Computed values

Q: What does r²SCAN+SOC give for LuCuAl (P6̄2m, no. 189) (remark: doubtful: it includes the strain energy of another functional's geometry)?
A: The formation energy is -0.51 eV/atom.

Task: estimate the DFT (LDA) result for Rb₄CdZnSn₂ (C2/m, no. 12) (remark: doubtful: it includes the strain energy of another functional's geometry).
Answer: formation energy -0.16 eV/atom

When Li2ZrO3 (C2/c) is measured, the formation enthalpy is -1777 kJ/mol, or -3.069 eV/atom (298.15 K, isoperibol solution calorimetry).
Q: What does vdW-DF-cx give for monoclinic Li2ZrO3 (C2/c)?
A: The formation energy is -3.02 eV/atom.

Task: estimate the DFT (LDA) result for Y2IrGe (P21/m) (remark: doubtful: it includes the strain energy of another functional's geometry).
Answer: formation energy -0.89 eV/atom